DFT results

According to PBEsol, InAl3PAs3 in P3m1, #156 has a volume of 23.4 Å3/atom. According to r2SCAN, Ca2Os2SiGeC in Cm, #8 has a volume of 17.8 Å3/atom. At the r2SCAN level, Li4Ba2Ca2Sb3As in Cm shows a volume of 26.9 Å3/atom. Experimentally, In2O3 (R-3c) has a volume of 12.61 Å³/atom (diffraction). At the PBEsol level, In2O3 in Pnma shows a volume of 11.9 Å3/atom.